Calculated properties

Rh₂NiAl₄ (#166), (0001) biaxial strain, ε = -4.5%
functional: DFT (LDA)
density of states within about 0.2 eV of the Fermi level: 0.260 states/eV per atom

TaTiMoPd (#99), shear strain of +4.5% between the [100] and [001] directions
functional: hybrid DFT (HSE06)
density of states within about 0.2 eV of the Fermi level: 0.476 states/eV per atom
mean Fermi velocity: 4.949 10⁵ m/s

UPdZn4 (F-43m)
functional: DFT-PBEsol
density of states within about 0.2 eV of the Fermi level: 1.538 states/eV per atom
spin polarisation near the Fermi level: 60.09 %
largest spin moment on one atom: 2.498 μB

BaCdAg₂Te₂F₂ (#99)
functional: DFT (r2SCAN)
density of states within about 0.2 eV of the Fermi level: 0.167 states/eV per atom

Hf₂TaS₅Te (#8)
functional: TM
density of states within about 0.2 eV of the Fermi level: 0.336 states/eV per atom

EuAgAl3 (I4mm)
functional: DFT-PBEsol
density of states within about 0.2 eV of the Fermi level: 1.455 states/eV per atom
spin polarisation near the Fermi level: 73.19 %
shear modulus (Hill average): 37.72 GPa
Young's modulus (Hill average): 96.42 GPa
elastic constant C11: 117.2 GPa
elastic constant C12: 36.55 GPa

Heusler NbCo₂Al
functional: DFT-PBEsol
density of states within about 0.2 eV of the Fermi level: 0.377 states/eV per atom
mean Fermi velocity: 2.961 10⁵ m/s
spin polarisation near the Fermi level: 41.80 %
largest spin moment on one atom: 0.994 μB
experiment: ordered moment 0.67 μB (for Co)

Lu2TeS (R-3m)
functional: SCAN+rVV10
density of states within about 0.2 eV of the Fermi level: 0.313 states/eV per atom
mean Fermi velocity: 3.833 10⁵ m/s

Hf₃Ir₂PdGaAl₂ (#38)
functional: DFT-PBEsol
density of states within about 0.2 eV of the Fermi level: 0.436 states/eV per atom

LaCdIn₂Al₄ (#123), +1.5% uniaxial strain parallel to [110]
functional: HSE12s
density of states within about 0.2 eV of the Fermi level: 0.316 states/eV per atom

AuAgBr5 (C2/m)
functional: HSE06+D3(BJ)
remark: doubtful: the k-mesh, or the interpolation on it, may be too coarse
density of states within about 0.2 eV of the Fermi level: 0.068 states/eV per atom

CoIn₆ (#123), +1% uniaxial strain parallel to [100]
functional: hybrid DFT (HSE06)
density of states within about 0.2 eV of the Fermi level: 0.480 states/eV per atom
energy relative to the unstrained cell: 0.541 meV/atom
uniaxial stress, positive in tension: 0.671 GPa